DFT results

crystal & space group & system & measured & functional & result \\
\hline
In$_4$S$_3$ & #12 & temperature: 300 & - & derived from AMSET without the carriers' screening of phonons (r2SCAN's bands fitted to HSE06's, with spin-orbit coupling), and from the phonons' Boltzmann equation (r2SCAN) & peak figure of merit with holes at 600 K for the lattice scaled from 300 K 0.32 \\
AlSbO4 & Cmmm & temperature: 300 & - & Boltzmann equation in PET-MAD, on a structure that the potential relaxed and DFT didn't & share of the lattice thermal conductivity that is tunnelling between modes at 300 K by the Boltzmann equation in a learned potential 0.66 %; share of the heat-carrying phonons' scattering that is by four-phonon collisions at 300 K by the Boltzmann equation in a learned potential 2.4 %; free path beyond which half of the heat is carried at 300 K by the Boltzmann equation in a learned potential 64.8 nm; lattice thermal conductivity along a at 300 K by the Boltzmann equation in a learned potential 26.83 W/(m K); lattice thermal conductivity along b at 300 K by the Boltzmann equation in a learned potential 40.60 W/(m K); lattice thermal conductivity along c at 300 K by the Boltzmann equation in a learned potential 55.21 W/(m K) \\
ZnCd$_2$Mg$_4$Li$_{14}$Si$_7$Te$_{28}$ & #82 & - & - & r2SCAN with the gap of HSE06, with independent particles & film's extinction coefficient k at 248 nm 1.62; film's refractive index n at 248 nm 2.77 \\
GaYH & #63 & - & - & vdW-DF-cx & magnetic moment 0.00 μB/atom \\
Th3P4-type La$_3$S$_4$ & - & - & superconducting temperature = 8.25 K (γ, Th3P4 type, stoichiometric composition) & anisotropic Eliashberg theory in PBEsol & superconducting temperature by anisotropic Eliashberg theory 12.9 K \\
MgSi$_{16}$O$_{32}$ & #10 & - & - & HSE06, without spin-orbit coupling & calculated band gap in the photodiode 3.25 eV \\
SrIF$_5$ & #8 & - & - & PBE0 & electronic permittivity 2.65; lowest optical vibration at Γ 42 cm⁻¹; highest vibration at Γ, with the longitudinal shift 561 cm⁻¹ \\
Ru3Rh3H4 & R-3m & - & - & DFT-r2SCAN & bulk modulus 262 GPa \\
Al$_2$Cr$_3$Ge$_4$ & #5 & - & - & DFT-r2SCAN & bulk modulus 95 GPa \\
Ba2ScHfO6 & Fm-3m & - & - & DFT-r2SCAN & shear modulus 81 GPa; Young's modulus 204 GPa \\
CdGa2GeAs4 & I-42m & - & - & DFT-HSE06 & calculated least direct gap 0.91 eV \\
C15 Pt$_2$Er & - & - & formation enthalpy = -323.3 kJ/mol (powder, direct synthesis calorimetry) & DFT-r2SCAN & formation energy -1.21 eV/atom \\